Simulation summary

crystal; space group; system; functional; remark; V/N [Å³ per atom]; measured
LiNaSe; F-43m; (001) in-plane biaxial strain of -2.25%; DFT-PBE; -; 22.1; -
Mo3WS2Te6; P-6m2; -; rev-vdW-DF2; -; 23.3; -
MoTiN2O2; C2/m; (010) in-plane biaxial strain of -1%; PET-OMat-S (machine-learned potential); -; 12.6; -
LiAs (lithium monoarsenide); P4/mmm; -; PW91; -; 16.4; LiAs (P21/c): volume 18.01 Å³/atom (diffraction)
SnTiBa2O6; P4/mmm; (001) in-plane biaxial strain of -1.2%; DFT-PBEsol; -; 13.1; -
ordered W0.5Mo0.5Se2; P-6m2; (0001) in-plane biaxial strain of +2.4%; PBE+D3(BJ); -; 20.6; -
Cd4BeSe2Te3; Cm; ε_[001] = +2%, uniaxial; DFT-PBEsol; -; 28.9; -
W2TeO9; P4/mmm; +2% biaxial strain in the (001) plane; DFT-PBEsol; -; 14.2; -
SnSSe; Cm; -; PBE+D3(BJ); -; 24.0; -
MnMg3O4; C2/m; ε_[001] = +0.75%, uniaxial; rigid-ion Morse (force field); -; 9.9; -
Zr2InRbO6; I-42m; pressurized to 2 GPa; DFT-PBE; -; 13.6; -
Al2AgNi; R-3m; -; WC; -; 14.2; -
ZrSSe; P3m1; -; PET-OMAD-S+D3(BJ) (machine-learned potential); -; 21.5; -
NiCoSrBaO5; Pmmm; pressurized to 6 GPa; DFT-PBE; -; 12.5; -
FePt3; P4/mmm; -; AM05; -; 14.2; FePt3 (Pm-3m): volume 14.42 Å³/atom (diffraction)
beta-bismuth(I) iodide; C2/m; (100) in-plane biaxial strain of +1%; PET-OMAD-S+D3(BJ) (machine-learned potential); -; 36.1; unstrained BiI (C2/m): volume 39.78 Å³/atom (diffraction)
FeTiSr2O6; Fm-3m; -; SevenNet-l3i5 (machine-learned potential); -; 12.3; -
Mn2FeNi9; Cmmm; -2% biaxial strain in the (001) plane; DFT-PBEsol; -; 10.5; -
NaOH (caustic soda); Pbcm; -; MACE-MPA-0+D3(BJ) (machine-learned potential); doubtful: it relaxed to a cell whose proportions differ from the given one's by over 8%; 9.9; NaOH (P21/m): volume 10.98 Å³/atom (diffraction)
Al5NiTi2; P2; pressurized to 8 GPa; EAM (force field); -; 15.1; -
In4NPAs2; R3m; ε_[0001] = -4.5%, uniaxial; MACE-MPA-0 (machine-learned potential); -; 24.7; -
GaCoCu2; Fm-3m; -; DFT-PBEsol; -; 11.6; -
Cd2B2O5 (cadmium pyroborate); P-1; (010) in-plane biaxial strain of +0.5%; PET-OMAD-S (machine-learned potential); -; 11.7; unstrained Cd2B2O5 (P-1): volume 11.68 Å³/atom (293 K, diffraction)
Sn2CuAu; P-31m; -; DFT-PBE; -; 22.1; -